Simulation summary

1. tetragonal ordered SrGa₀.₅Al₃.₅ (space group P4̄m2): SevenNet-0 (machine-learned potential) formation energy -0.26 eV/atom
2. tetragonal AgCuIn₂Se₄ (space group I4̄): DFT-HSE06 formation energy -0.57 eV/atom
3. delafossite CuInO2 (space group R-3m): SOGGA lowest Γ-point phonon frequency excluding acoustic modes (imaginary reported as negative) 124.3 1/cm
4. Sr2AsBr (space group R-3m), +2.4% biaxial strain in the (0001) plane: mBEEF strain-induced change in total energy 7.308 meV atom⁻¹, direction-averaged in-plane stress σip (positive for tension) 1.531 GPa
5. trigonal ordered AlP₀.₅As₀.₅ (space group P3m1), at 1 GPa: DFT-r2SCAN (remark: without LO-TO splitting) top zone-centre optical mode 425 1/cm
6. Y2HfAs3 (space group P-3m1), on the lattice of Y2HfP3: DFT-HSE06 calculated energy band gap 0.00 eV
7. CaLa2Au (space group R-3m): DFT-PBEsol lowest Γ-point phonon frequency excluding acoustic modes (imaginary reported as negative) 53.47 1/cm
8. hcp Ba (space group P63/mmc), started as hcp: DFT-r2SCAN electronic DOS in a window of about ±0.2 eV centered on the Fermi energy 1.628 states/eV per atom, energy relative to the body-centred cubic (bcc) structure 34.62 meV atom⁻¹
9. orthorhombic HfAuNiCu (space group Pmmm): MS-PBEl electronic DOS in a window of about ±0.2 eV centered on the Fermi energy 0.964 states/eV per atom, average electron speed at the Fermi level 2.848 10⁵ m/s
10. Sn2SiGeO8 (space group I-4m2): HSE06+BSE refractive index n at 589 nm with electron-hole interaction 1.996
11. orthorhombic Mo₂RuNi (space group Pmmm): DFT-r2SCAN electrical resistivity at 300 K 19.4 micro-ohm cm
12. orthorhombic Sc₂ZrGa (space group Pmmm): WC electronic DOS in a window of about ±0.2 eV centered on the Fermi energy 1.266 states/eV per atom, average electron speed at the Fermi level 2.213 10⁵ m/s
13. monoclinic ordered SnTeSe₀.₅S₀.₅ (space group Pm): PET-OMat-S (machine-learned potential) lowest Γ-point phonon frequency excluding acoustic modes (imaginary reported as negative) 49.81 1/cm
14. orthorhombic copper germanium selenide (space group Imm2): DFT-HSE06 volume per atom 21.9 A^3/atom [observed: Cu2GeSe3 (Cc): volume = 21.48 Å³/atom (293 K, diffraction)]
15. trigonal Mg₃Hg₃S₄Se₂ (space group P3m1): DFT-r2SCAN directionally averaged hole effective mass (harmonic mean) 0.246 mₑ
16. orthorhombic Sr₂RhZn (space group Amm2): DFT-PBEsol electrical resistivity at 300 K 23.1 micro-ohm cm